Calculated properties

perovskite MoCaO3 / PBEsol / volume 12 Å³ per atom; vs expt.: volume = 11.84 Å³/atom (diffraction)
delta-VN / r2SCAN / volume 9 Å³ per atom; vs expt.: volume = 8.82 Å³/atom (293 K, diffraction)
NaCa4(BO3)3 (P1) / r2SCAN / volume 12 Å³ per atom; vs expt.: NaCa4(BO3)3 (Ama2): volume = 11.50 Å³/atom (295 K, diffraction)
ThNi2Zn3 (P6/mmm) / r2SCAN / volume 16 Å³ per atom